First-principles data

HSE06 run on LaTaAs [P4/nmm] finished: formation energy = -0.89 eV/atom
r2SCAN run on trigonal Mn₂NiPt₉ [P3̄m1, trigonal], +2.4% biaxial strain in the (0001) plane, other dimensions held finished: total magnetic moment per atom = 0.94 μ_B/atom
PET-MAD-S 1.6 (machine-learned potential) run on La2Ti4PdRh3 [Amm2] finished: Voigt–Reuss–Hill shear modulus = 28.23 GPa, Young's modulus E in the Hill approximation = 77.51 GPa, ω_max(Γ) of the simulation cell = 313.3 1/cm, Poisson's ratio (Hill) = 0.373, polycrystalline P-wave velocity = 4.379 km s⁻¹, transverse wave speed c_T in a polycrystalline solid = 1.971 km s⁻¹
HSE06 run on monoclinic Mg₈SeSTe₆ [Pm, monoclinic], -2% uniaxial strain along [010] finished: calculated energy gap = 3.21 eV
sX-LDA run on rhombohedral C₂BiSbO₆ [R3m, rhombohedral] finished: calculated energy gap = 2.09 eV
MACE-MPA-0 (machine-learned potential) run on orthorhombic CaNiOS [Cmc2₁, orthorhombic] finished: incompressibility = 62 GPa
r2SCAN run on rutile GeO2 [P42/mnm], +2% uniaxial strain along [110] (remark: without LO-TO splitting) finished: highest Γ-point phonon frequency = 837 1/cm; vs experiment: unstrained GeO2 (rutile, P42/mnm): highest zone-centre phonon 870 cm⁻¹ (single crystal, nonpolarized backscattering Raman)
BEEF-vdW run on ScAsTe [P4/nmm] (remark: without LO-TO splitting) finished: highest Γ-point phonon frequency = 210 1/cm
OFR2 run on trigonal AgSb₂ [P3̄m1, trigonal] finished: D(E) averaged from about 0.2 eV below to about 0.2 eV above E_F = 0.427 states/eV per atom
HSE06 run on monoclinic Mg₂CdSc₆In₃ [C2/m, monoclinic] finished: lowest optical phonon frequency at Γ (imaginary shown as negative) = 64.25 1/cm
r2SCAN run on In2B5N6P [R3m], on the lattice of Ga2B5N6P finished: D(E) averaged from about 0.4 eV below to about 0.4 eV above E_F = 0.138 states/eV per atom
r2SCAN run on CuSnBi [F-43m] finished: a = 6.627 Å, calculated density = 8.930 g/cm³, mean nearest-neighbour distance = 2.869 Å, d_min(Cu–first shell) = 2.869 Å, maximum first-shell Cu–neighbour separation r_max = 2.869 Å